* ordered In$_{0.25}$Sc$_{0.125}$Al$_{0.625}$N [No. 8]: r2SCAN meta-GGA density 4.488 g/cm^3, average distance from each atom to its closest neighbor 1.932 Å, lattice parameter a 11.93 Å, cell parameter along the b axis 3.248 Å, c-axis length 11.39 Å, β (conventional cell) 119.0 °
* HfTiZrS3Se3 [R3]: r2SCAN+D3(BJ) ΔE$_{f}$ -1.62 eV per atom
* ZrNiO$_{3}$ [No. 148]: vdW-DF-cx+U maximum spin magnetic moment on a single atom 1.764 μB
* PbPtN [P42/mmc]: HSE12s electronic DOS in a window of about ±0.2 eV centered on the Fermi energy 0.271 states/eV per atom
* InGaSe3 [R3m]: rev-vdW-DF2 electronic DOS in a window of about ±0.2 eV centered on the Fermi energy 0.202 states/eV per atom
* magnesium acetylide (MgC$_{2}$) [No. 136]: HSEsol calculated bandgap 3.61 eV
* W$_{7}$Nb$_{2}$ [No. 164]: optPBE-vdW (remark: doubtful) electronic DOS in a window of about ±0.2 eV centered on the Fermi energy 0.409 states/eV per atom
* AlY$_{3}$N [No. 221]: WC electronic DOS in a window of about ±0.2 eV centered on the Fermi energy 0.381 states/eV per atom
* Ag$_{2}$GeS$_{2}$Te [No. 36]: DFT (PBEsol) atomic volume 24.3 Å^3/atom
* Ga$_{2}$CoFe$_{4}$ [No. 166]: DFT (PBEsol) electronic DOS in a window of about ±0.2 eV centered on the Fermi energy 0.802 states/eV per atom, spin polarization near E$_{F}$ -20.37 %, maximum spin magnetic moment on a single atom 2.156 μB, magneto-crystalline anisotropy energy per atom (positive values indicate an easy axis) 0.067 meV per atom, magnetocrystalline anisotropy energy density (positive for an easy axis) 0.936 MJ/m³, atomic orbital magnetic moment (most magnetic element) 0.046 μB
* Al$_{2}$Mg$_{2}$Se$_{5}$ [No. 164], shear strain of +1.5% between the [1-100] and [0001] directions: TM calculated minimum direct energy gap 1.633 eV
* SbF3 [Ama2]: HSEsol (remark: doubtful: the result may owe much to the strain of another method's geometry) reflectance at 589 nm 6.998 %, n(589 nm) 1.719, n(193 nm) 2.391, extinction coefficient κ (λ = 193 nm) 1.415; vs measured: refractive index 1.574 (at 589 nm, least principal value)
* AlCr$_{8}$ [No. 139], uniaxial strain ∥ [001]: -0.5%: PET-OMat-S (machine-learned potential) E$_{strain}$ 0.299 meV per atom, stress along the uniaxial loading direction (positive for tension) -1.620 GPa
* 2H-WTe2 [P63/mmc], at 4 GPa: TM median optical excitation energy 3.391 eV
* ordered Hg$_{0.2}$Mg$_{0.8}$Se$_{0.4}$Te$_{0.6}$ [No. 160]: SOGGA (remark: doubtful: it includes the strain energy of another functional's geometry) ΔE$_{f}$ -0.73 eV per atom
* Ta4Sb2AsP [P-3m1], on the lattice of Hf4Sb2AsP: HISS calculated bandgap 0.00 eV
* ordered ZrS$_{1.5}$Se$_{0.5}$ [No. 42], pressurized to 16 GPa: r2SCAN+D3(BJ) atomic volume 16.6 Å^3/atom
* HfFePd6 [P4/mmm]: r2SCAN+rVV10 electronic DOS in a window of about ±0.2 eV centered on the Fermi energy 0.363 states/eV per atom, spin polarization near E$_{F}$ -13.53 %, maximum spin magnetic moment on a single atom 3.683 μB, atomic orbital magnetic moment (most magnetic element) 0.051 μB
* Sr5PbTe6 [P-31m]: PET-MAD-S 1.6 (machine-learned potential) bulk modulus B$_{0}$ 36 GPa
* MoNbTe$_{4}$ [No. 164]: rev-vdW-DF2 ΔE$_{f}$ -0.34 eV per atom
* Sc2Pd6B [Fm-3m]: DFT-LDA (remark: without LO-TO splitting) highest-frequency Γ mode without LO–TO splitting 592 cm-1
* PdNiK$_{4}$Se$_{4}$ [No. 12]: evGW0@PBEsol calculated bandgap 1.43 eV
* AlFe$_{2}$B$_{2}$ [No. 65], uniaxial strain ∥ [100]: +2.4%: r2SCAN meta-GGA lattice parameter a 2.961 Å, cell parameter along the b axis 10.88 Å, c-axis length 2.848 Å, density 5.803 g/cm^3, average distance from each atom to its closest neighbor 2.008 Å, shortest bond length from B to its first coordination sphere 1.759 Å; vs measured: AlFe2B2 (Cmmm): a = 2.926, b = 11.032, c = 2.868 Å (powder XRD, on the paper's own axes)
* ZrSe2O6 [P-3m1], +3% biaxial strain in the (0001) plane: MACE-MPA-0+D3(BJ) (machine-learned potential) atomic volume 16.5 Å^3/atom